compound  space group  system  theory  volume [Å³ per atom]  lab value
AgAlTe2  P-3m1  -  PW91  25.4  AgAlTe2 (I-42d): volume = 29.31 Å³/atom (diffraction)
Ga4PAsSb2  Pm  -  GGA-PBEsol  25.0  -
TaNbWC3  P3m1  -  PET-OMAD-S (machine-learned potential)  10.7  -
PbSnSTe  P4/mmm  at 3 GPa  revTPSS  28.0  -